Calculated properties

WMo2N3 (Cmc21); GGA-PBEsol; volume per atom: 9.8 Å³ per atom
tetradymite-type Sb2SeTe2 (R-3m); rev-vdW-DF2; volume per atom: 31.9 Å³ per atom; vs lab value: volume 30.32 Å³/atom (302 K, diffraction)
SnAg₂Au (Pmm2), (010) plane strained biaxially by -1.6%; GGA-PBEsol; volume per atom: 18.5 Å³ per atom
Zr₂Si₃Ge₅ (R3m); PET-MAD-S 1.6 (machine-learned potential); volume per atom: 24.0 Å³ per atom